Compound	Symmetry	Case	Functional	Remark	Result	experiment
BiGaIn6	#123	Sn_In (next to 4 Ga and 8 In), 1-in-24 replacement	DFT-PBEsol	doubtful: the k-mesh, or the interpolation on it, may be too coarse	substitution energy E_sub 0.2 eV	-
Cs2Pb2STe2	#12	neutral V_Pb, 28-site supercell	DFT (r2SCAN)	-	largest host-atom relaxation distance 0.416 angstrom	-
ordered Ga0.5Al0.5P(11-20) slab	#166	film thickness 9.6 Å	DFT (r2SCAN)	-	valence band maximum below the vacuum level 5.3 eV	-
SSe2Y2(010) slab	#71	film thickness 5.6 Å	mBEEF	doubtful: it includes the strain energy of another functional's geometry	γ_surf 0.4 J/m^2	-
Pb4Se4SnTe	#166	-	DFT-PBEsol	-	lowest optical phonon frequency at Γ (imaginary shown as negative) 31.09 1/cm	-
barium trisulfide	#41	-	DFT (r2SCAN)	-	cell volume per atom 29 A^3/atom	BaS3 (P21212): volume = 24.16 Å³/atom (diffraction)
Sc3Pt3CuGe2	P-62m	(10-10) surface, 5.7 Å film	DFT (r2SCAN)	-	γ_surf 1.8 J/m^2	-
SbTeSe	C2/m	(100) surface, 12.5 Å film	hybrid DFT (HSE06)	-	calculated VBM–CBM gap 0.0 eV	-
Ir3Ti5	#193	neutral H_i, 32-site supercell	DFT (r2SCAN)	-	largest host-atom relaxation distance 0.028 angstrom	-
Cs2Hg2SnTe4(100) slab	#12	film thickness 8.1 Å	vdW-DF3-opt2	-	valence band maximum below the vacuum level 4.7 eV	-
NbV4Pt5	P4/mmm	Fe substituting for Pt (site 3 of 3), 10% Fe	optB88-vdW	-	electronic density of states near the Fermi level (within about 0.4 eV) 0.898 states/eV per atom	-
Al2GeLa8(001) slab	#12	film thickness 13.4 Å	r²SCAN+SOC	-	vacuum work function 2.7 eV	-
Rh4Si3Sr	#123	neutral Si_i, 32-site supercell	r²SCAN+rVV10+SOC	-	electronic density of states near the Fermi level (within about 0.4 eV) 0.320 states/eV per atom	-
CsCl-type PdSc	-	In_Pd, 1-in-16 replacement	hybrid DFT (HSE06)	doubtful: it includes the strain energy of another functional's geometry	substitution energy E_sub 1.3 eV	-
BeS4Zn3	#121	-	DFT-PBEsol	-	ΘD (elastic) 411.4 K	-
AuBaSn(11-20) slab	#194	film thickness 4.7 Å	hybrid DFT (HSE06)	-	calculated VBM–CBM gap 0.0 eV	-
Ag2I4Te(101) slab	#87	film thickness 11.0 Å	DFT (LDA)	-	valence band maximum below the vacuum level 5.5 eV	-
Pt2S2Se4Ta	#156	neutral V_Se (site 1 of 4), 36-site supercell	r²SCAN+D3(BJ)	-	electronic density of states near the Fermi level (within about 0.4 eV) 0.321 states/eV per atom	-
GaIn2N5Sc2(010) slab	#71	film thickness 4.6 Å	DFT-PBEsol	-	calculated min. direct gap 0.988 eV	-
CoIr8(100) slab	#139	film thickness 8.0 Å	DFT (LDA)	-	vacuum work function 4.9 eV	-
ZnCdV2O7	C2	-	DFT (LDA)	-	cell volume per atom 13 A^3/atom	-
IrNb5Rh4(110) slab	#123	film thickness 4.0 Å	r²SCAN+D3(BJ)-ATM	doubtful: it includes the strain energy of another functional's geometry	γ_surf 2.8 J/m^2	-
ordered Hf0.5Zr0.5N	#187	C_N, doped with 12.5% carbon	v2-sregTM	-	electronic density of states near the Fermi level (within about 0.4 eV) 0.244 states/eV per atom	-
Pd7GaAs2	I4/mmm	(100) surface, 7.9 Å film	r²SCAN+SOC	-	electronic density of states near the Fermi level (within about 0.2 eV) 0.398 states/eV per atom	-
Pt3NiSe8	R-3m	-	rVV10	-	electronic density of states near the Fermi level (within about 0.4 eV) 0.291 states/eV per atom	-
Al4N3P	Cmc21	C substituting for N (site 1 of 2), 1 in 18	DD-r²SCANH	doubtful	calculated maximum bandgap in the neighbourhood of the Fermi energy 1.615 eV	-
Hf10Pd5Pt	#8	widely separated impurity pair	DFT (r2SCAN)	-	d_min(Pt–Pt) 5.917 angstrom	-
Ga2Al2P3Sb	Pm	Te substituting for Sb, 1 in 4	DFT (r2SCAN)	-	lattice constant a 5.603 angstrom; lattice constant b 3.979 angstrom; lattice parameter c 7.987 angstrom; mean distance between the dopant and its 4 nearest neighbours 2.697 angstrom; volumetric strain based on volume per atom -0.118 %	-
Ca2ZnGa3Al4	P-4m2	Sn substituting for Ga (4-fold site), 1 in 12	hybrid DFT (HSE06)	-	substitution energy E_sub 0.5 eV	-
Al2As5Ga5Sb2	#1	neutral Al_As (site 3 of 5), 28-atom cell, chemical potentials of the pure elements	hybrid DFT (HSE06)	doubtful: it includes the strain energy of another functional's geometry	defect formation energy 3.4 eV	-
CsGeBrI2	P1	neutral Br interstitial, 30-atom cell	DFT-PBEsol	-	largest host-atom relaxation distance 1.606 angstrom	-
Pt3S2Se6Sn	-	neutral V_Se (site 2 of 6) in a sheet, 36-atom cell, chemical potentials of the pure elements	hybrid DFT (HSE06)	-	defect formation energy 2.2 eV	-